Calculated properties

- CsF9K2Ni2 (P6_3/mmc): PBE+U volume 16.7 Å3/atom
- MoS3SeW (P3m1): GFN1-xTB (tight binding) (remark: doubtful: it relaxed to a cell whose proportions differ from the given one's by over 8%) volume 17.7 Å3/atom
- In2SSe (P3m1): PBE+D3(BJ) volume 27.7 Å3/atom
- HfSe4Zr (P-4m2): WC volume 23.2 Å3/atom
- alpha-OSn (P4/nmm), -0.75% (001) biaxial strain: PBE+D3(BJ) volume 17.3 Å3/atom [expt.: unstrained OSn (P4/nmm): volume = 18.13 Å³/atom (296 K, diffraction)]
- InN6Sc5 (Cmmm), -1% (001) biaxial strain: MACE-MPA-0 (machine-learned potential) volume 11.5 Å3/atom
- AlF5Mn (Cmcm): PBE+U volume 12.6 Å3/atom [expt.: volume = 12.03 Å³/atom (diffraction)]
- CoNi4Si4Zr3 (Pm): r²SCAN volume 13.9 Å3/atom
- CuTa (R-3m): GGA-PBE volume 15.7 Å3/atom
- 3C-SiC (F-43m), at 7.5 GPa: PET-MAD-S 1.6 (machine-learned potential) volume 10.0 Å3/atom [expt.: SiC (F-43m) at ambient pressure: volume = 10.35 Å³/atom (diffraction)]
- SSn2Te (P4/mmm): TPSS volume 28.9 Å3/atom
- CrNiO4 (Cmcm), +1.6% (001) biaxial strain: GGA-PBE (remark: doubtful) volume 12.0 Å3/atom [expt.: unstrained CrNiO4 (Cmcm): volume = 11.57 Å³/atom (diffraction)]